First-principles data

monoclinic SnCl4 in P2/c
functional: PBE0@PBE
calculated energy gap: 4.37 eV

hexagonal GaAs in P63mc, at the lattice parameters of GaP
functional: PBEsol
remark: without LO-TO splitting
ω_max(Γ): 303 1/cm
experimental value: GaAs (P63mc): highest zone-centre phonon = 267 cm⁻¹ (nanostructure, Raman scattering at room temperature)

WSe2, sheet
functional: PET-OMAD-S (machine-learned potential)
remark: without LO-TO splitting
ω_max(Γ): 306 1/cm

tetragonal KBiTi2O6 in P4/mmm, at the lattice parameters of KBiHf2O6
functional: r2SCAN
remark: doubtful
m_h* (harmonic average over directions): 1.687 m_e

trigonal Cu2GaAlO4 in P-3m1
functional: HSE06
calculated minimum direct band gap: 4.064 eV

GeSi5N8 in I-4, +0.75% uniaxial strain along [110]
functional: HSE06@PBE
calculated minimum direct band gap: 5.455 eV

SiC in Pmma, at 2 GPa
functional: r2SCAN
calculated energy gap: 0.00 eV
experimental value: SiC (hexagonal, P63mc) at ambient pressure: band gap = 2.86 eV (single crystal, 300 K, indirect, optical absorption)

GaAlN2 in P3m1, +3% uniaxial strain along [0001]
functional: PBEsol
lowest zone-center optical phonon frequency (negative if imaginary): 179.0 1/cm
mean high-frequency relative permittivity: 5.228
static refractive index n(0) averaged over directions: 2.286
birefringence Δn (n_e − n_o): 0.070
experimental value: Al0.5Ga0.5N (alloy, P63mc): electronic permittivity = 4.4 (film, in the basal plane, infrared ellipsometry)